When chromium sesquisulfide (space group R-3c) is calculated with hybrid DFT (HSE06), the calculated E_g^dir is 1.59 eV. When Cr2S3 (R-3) is measured, the band gap is 0.98 eV (powder, UV-Vis absorption). When AlC2N (space group R-3m) is calculated with DFT (r2SCAN), the volumetric mass density is 2.61 g/cm^3, the decomposition energy ΔE_d (compound minus competing phases) is 1253 meV per atom, the cohesion energy is 5.47 eV per atom and the total DOS at the Fermi energy is 0.21 per eV per atom.